Se (P3121)
functional: PBE+D3(BJ)
cell length a: 4.060 angstrom
c-axis lattice parameter: 5.130 angstrom
ρ_calc: 5.373 g/cc
mean nearest-neighbour (NN) spacing: 2.442 angstrom
experiment: a = 4.36, c = 4.95 Å (gray, 298 K), density 4.79 g/cm³ (α, blue, hexagonal, 293 K)

wurtzite SiGe, -1.5% axial strain in the [1-100] direction
functional: DFT (PBEsol)
strain energy: 2.373 meV/atom
uniaxial stress σ (positive in tension): -2.337 GPa

SnPb3Se3Te (Pm)
functional: SCAN
remark: doubtful: it includes the strain energy of another functional's geometry
formation enthalpy: -0.5 eV/atom

TiMoSi (F-43m)
functional: WC
formation enthalpy: 0.3 eV/atom

Zr2NbN3 (P-6m2)
functional: DFT (PBE)
formation enthalpy: -1.3 eV/atom

HfWN2 (P-6m2), -1.6% uniaxial strain along [0001]
functional: DFT (PBE)
cell length a: 2.979 angstrom
c-axis lattice parameter: 5.661 angstrom
ρ_calc: 14.90 g/cc
mean nearest-neighbour (NN) spacing: 2.191 angstrom
minimum distance from N to its nearest neighbors: 2.153 angstrom
maximum distance from N to its first-shell neighbors: 2.591 angstrom

PbGe2 (P-6m2)
functional: RPBE
N(E) within ~0.4 eV of EF: 0.197 states/eV per atom

TaMo2SnSe3S5 (P3m1)
functional: PBE+D3(BJ)
volume: 20 Å³/atom

HfZrS4, two-dimensional crystal
functional: DFT (PBEsol)
remark: doubtful
me*: 0.38 m₀

La4Pd3O10 (I4/mmm), at the lattice parameters of La4Ni3O10
functional: DFT (PBEsol)
theoretical bandgap: 0.0 eV

Al6P2As3Sb (Cm), +1.6% axial strain in the [001] direction
functional: DFT (r2SCAN)
lowest optical phonon frequency at Γ (imaginary shown as negative): 81.74 cm-1

orthorhombic ZnGeN2 (Pna21), +3% biaxial strain in the (001) plane, other dimensions held
functional: PET-OMAD-S (machine-learned potential)
strain energy: 25.50 meV/atom
average in-plane stress (tensile positive): 11.22 GPa

Al3PAs2 (I-4m2), on the lattice of Ga3PAs2
functional: DFT-LDA
mean nearest-neighbour (NN) spacing: 2.389 angstrom
mean Al-site bond distance (CN = 4): 2.398 angstrom

Sc2PbZrO6 (R32)
functional: MACE-MPA-0 (machine-learned potential)
remark: without LO-TO splitting
maximum zone-center phonon frequency (no LO-TO splitting): 678 cm-1

InAlP2 (P3m1)
functional: CHGNet 0.3.0+D3(BJ) (machine-learned potential)
volume: 22 Å³/atom

Zr3Si3N8 (R3)
functional: HSE06@PBE
theoretical bandgap: 3.9 eV

Bi2Sb2Se3Te3 (Cm)
functional: PBE+D3(BJ)
formation enthalpy: -0.2 eV/atom

PdNiGe2 (Pmn21), +1.5% biaxial strain in the (001) plane
functional: PET-OMat-S (machine-learned potential)
strain energy: 3.202 meV/atom
average in-plane stress (tensile positive): 2.182 GPa

NbWS2Te2 (P3m1)
functional: PBE+D3(BJ)
single-crystal elastic constant C33: 67.18 GPa
single-crystal elastic constant C44: 3.16 GPa

κ-Fe3AlC (Pm-3m)
functional: LDA (VWN)
N(E) within ~0.2 eV of EF: 1.165 states/eV per atom
degree of spin polarisation around EF: -44.08 %
highest spin moment of any atom: 0.479 Bohr magnetons

Ge2Bi2Te5 (Cm)
functional: DFT (PBE)
remark: doubtful: the gap is so narrow that the bands may be inverted
me*: 0.10 m₀

AlN (P63/mmc)
functional: rev-vdW-DF2
volume: 15 Å³/atom
experiment: AlN (P63mc): volume 10.43 Å³/atom (diffraction)

cubic perovskite KMgF3 (Pm-3m)
functional: DFT (PBE)
volume: 13 Å³/atom
experiment: volume 12.70 Å³/atom (diffraction)

Cr4CN3 (Pmmm)
functional: MACE-MPA-0 (machine-learned potential)
lowest optical phonon frequency at Γ (imaginary shown as negative): -129.2 cm-1

Al5BN6 (R3)
functional: DFT (r2SCAN)
volume: 10 Å³/atom

LiInO2 (P63/mmc)
functional: hybrid DFT (HSE06)
theoretical bandgap: 3.4 eV
experiment: LiInO2 (tetragonal, I41/amd): band gap 4.0 eV (powder, UV-vis diffuse reflectance)

TaSi2 (I4/mmm)
functional: optB88-vdW
N(E) within ~0.2 eV of EF: 0.280 states/eV per atom

W2SSeTe2 (P3m1)
functional: LAK
remark: doubtful: it includes the strain energy of another functional's geometry
formation enthalpy: -0.3 eV/atom

Nb3P (I-42m)
functional: DFT (r2SCAN)
remark: doubtful: the average over energy may be far from the value at the Fermi level itself, and can even change the other way
N(E) within ~0.4 eV of EF: 0.781 states/eV per atom

MnO2 (P42nm), +0.5% axial strain in the [110] direction
functional: PBE0
net magnetic moment μ: 0.0 μB/atom

SnZrS2Se2 (P3m1)
functional: PBE+D3(BJ)
volume: 24 Å³/atom

GeSiO4 (P321), P321 site ordering, fraction of unlike pairs = 62%
functional: DFT (r2SCAN)
formation enthalpy: -2.4 eV/atom